compound & symmetry & case & functional & remark & result & observed \\
\hline
CuAl2AsS2 & I-4m2 & on the lattice of CuGa2AsS2 & HSE & without LO-TO splitting & highest Γ-point phonon frequency 456 1/cm & - \\
triclinic Ca$_2$V$_2$O$_7$ & P$\bar{1}$ & +2% equibiaxial strain in (001) & HSEsol & - & calculated lowest direct band-gap energy E$_{dir}$ 4.470 eV & unstrained Ca2V2O7 (P-1): band gap = 2.67 eV (powder, UV-visible absorption edge) \\
tetragonal LaIn$_2$Al & P4/mmm & - & rVV10 & - & electronic DOS in a window of about ±0.2 eV centered on the Fermi energy 0.533 states/eV per atom & - \\
triclinic Mg$_6$SO$_3$Se$_2$ & P1 & +3% (100) biaxial strain, out-of-plane dimension fixed & r2SCAN+rVV10 & - & strain energy 16.72 meV atom⁻¹; average in-plane stress (tensile positive) 4.897 GPa & - \\